First-principles data

PbSn2S2Te in Cmc21 by r²SCAN => cell volume per atom 32 Å^3/atom
hcp Ru in P63/mmc by optB88-vdW => cell volume per atom 14 Å^3/atom [lab value: volume = 13.55 Å³/atom (diffraction)]